Calculated properties

HgAl2Te4 in I-4 by DFT-LDA → formation energy -0.36 eV/atom
Sc2GaN3 in I4/mmm, on the lattice of Sc2AlN3 by GGA-PBE → calculated smallest direct gap 0.428 eV
Ti in Fm-3m by PW91 → density of states within about 0.2 eV of the Fermi level 1.657 states/eV per atom, mean Fermi velocity 3.554 10⁵ m/s
Zr2Ni in I4/mcm by DFT-LDA → density of states within about 0.2 eV of the Fermi level 0.969 states/eV per atom
body-centered cubic lithium, -4.5% biaxial (001) strain at constant perpendicular cell length by WC → calculated band gap 0.00 eV; vs observed: unstrained Li (bcc, Im-3m): band gap = 0 eV (a metal, no gap)
ordered Ga0.5In0.5N in R3m by GGA-PBE → volume 14.0 Å³/atom
rock-salt zirconium carbide, -1.5% uniaxial strain parallel to [110] by MACE-MPA-0 (machine-learned potential) → volume 13.1 Å³/atom; vs observed: unstrained ZrC (Fm-3m): volume = 12.98 Å³/atom (298 K, diffraction)
InP (indium phosphide), at 4 GPa by PET-MAD-S 1.6 (machine-learned potential) → volume 24.3 Å³/atom; vs observed: InP (F-43m) at ambient pressure: volume = 25.27 Å³/atom (diffraction)